First-principles data

Experimentally, VPt3 (I4/mmm) has a saturation moment per atom of 0.025 μB (4.2 K, high-field magnetization to 150 kOe). GGA-PBEsol predicts that TiAl3-type VPt3 has a magnetic moment per atom of 0.12 Bohr magnetons per atom.

GGA-PBE predicts that Fe4Co3Ni (Cmmm) (-0.75% strain applied along the [010] axis) has a magnetic moment per atom of 2.12 Bohr magnetons per atom.

vdW-DF predicts that AlCo2Ni (P21/m) has a magnetic moment per atom of 0.65 Bohr magnetons per atom.

r²SCAN predicts that LaBiV2O7 (Imma) has a magnetic moment per atom of 0.09 Bohr magnetons per atom.